PbHgTe2 (space group R-3m)
functional: SCAN
mean density of states in a window of roughly ±0.2 eV centred on EF: 0.351 states/eV per atom
mean Fermi speed: 7.599 10⁵ m/s

WMoSe4 (space group P-6m2)
functional: r²SCANh
computed lowest direct band-gap energy E_dir: 1.938 eV
measured: WMoSe4 (alloy, P63/mmc): smallest direct gap 1.56 eV (optical absorption at room temperature)

HfTiS2Se2, ultrathin sheet, strained -1.6% along both in-plane axes
functional: PBEsol
strain energy: 5.124 meV per atom
average in-plane stress σ2D (+ tensile, − compressive): -1.292 N/m

Zn2ZrTiO6 (space group C2/m), biaxial ε∥ = +1%, (001) plane
functional: rigid-ion Morse (force field)
V/N: 13 Å³/atom

SnSi3O8 (space group C2)
functional: rigid-ion Morse (force field)
V/N: 15 Å³/atom

InAgF2Cl2 (space group P4mm)
functional: PBE+D3(BJ)
mean density of states in a window of roughly ±0.2 eV centred on EF: 0.187 states/eV per atom

Hf3N2O3 (space group Cmcm), -2.25% uniaxial strain parallel to [100]
functional: PBE
remark: doubtful
reciprocal of the direction-averaged inverse hole effective mass: 0.863 mₑ

V3Fe3Co2 (space group P-4m2)
functional: LDA
mean density of states in a window of roughly ±0.2 eV centred on EF: 1.126 states/eV per atom
spin polarization P close to the Fermi level: -11.29 %
largest local spin magnetic moment μ_spin: 2.018 Bohr magnetons

Zr4S5Se3, ultrathin sheet, strained +3.2% along both in-plane axes
functional: SevenNet-0 (machine-learned potential)
strain energy: 17.42 meV per atom
average in-plane stress σ2D (+ tensile, − compressive): 2.046 N/m

W2VS4Se2, sheet
functional: PBEsol
nearest-neighbor distance averaged over all atoms: 2.392 Å
thickness between the outermost atoms: 3.267 Å
length of lattice vector a: 3.192 Å
unit-cell parameter b: 16.62 Å
average W-site bond length (6 nearest neighbors): 2.436 Å

MoSeTe (space group P-6m2)
functional: HSE06@PBE
computed bandgap energy: 1.1 eV

Pr2RuFeSi2 (space group P-4m2)
functional: PBEsol
remark: doubtful
V/N: 19 Å³/atom

Pt2Ni2GeSi3 (space group Pm), biaxial ε∥ = +1.6%, (100) plane
functional: PBEsol
remark: doubtful
strain energy: 5.117 meV per atom

WSn2 (space group P6_222)
functional: PBE
heat of formation: 0.5 eV per atom

A-type gadolinium(III) oxide, +2.4% uniaxial strain parallel to [0001]
functional: PBE
length of lattice vector a: 3.722 Å
c lattice constant: 6.104 Å
theoretical density: 8.220 g cm⁻³
nearest-neighbor distance averaged over all atoms: 2.323 Å
minimum distance from Gd to its nearest neighbors: 2.246 Å
longest Gd–X distance (X = first-shell neighbor): 2.633 Å
measured: unstrained Gd2O3 (phase not stated): density 7.41 g/cm³ (theoretical density)

PbTi2SnO6 (space group P4/mmm)
functional: PBEsol
bulk modulus B: 191 GPa

NbP (niobium monophosphide) (space group I4_1md)
functional: PBEsol
lowest Γ-point phonon frequency excluding acoustic modes (imaginary reported as negative): 185.6 cm⁻¹

TiPtSi (space group Pnma), +2% biaxial strain in the (010) plane, other dimensions held
functional: PBEsol
strain energy: 16.27 meV per atom
mean in-plane normal stress in the tension-positive convention: 8.537 GPa

ZrVC2 (space group P4/mmm), biaxial ε∥ = +3%, (001) plane
functional: PBEsol
εzz (z normal to the (001) plane): -1.115 %

PtPI, ultrathin sheet, strained +4% along both in-plane axes
functional: r2SCAN
remark: doubtful
valence band maximum below the vacuum level: 4.6 eV

HfZr2CN2 (space group C2), +3.6% uniaxial strain parallel to [010]
functional: LAK
computed bandgap energy: 0.0 eV

CaMg2Pb (space group P4/mmm)
functional: r2SCAN
mean density of states in a window of roughly ±0.2 eV centred on EF: 0.521 states/eV per atom
mean Fermi speed: 7.120 10⁵ m/s

SiGe2N4 (space group P2_1/m), biaxial ε∥ = +1%, (010) plane
functional: PBEsol
V/N: 12 Å³/atom

InGa3TeSe3 (space group P3m1)
functional: PBE+D3(BJ)
bulk modulus B: 28 GPa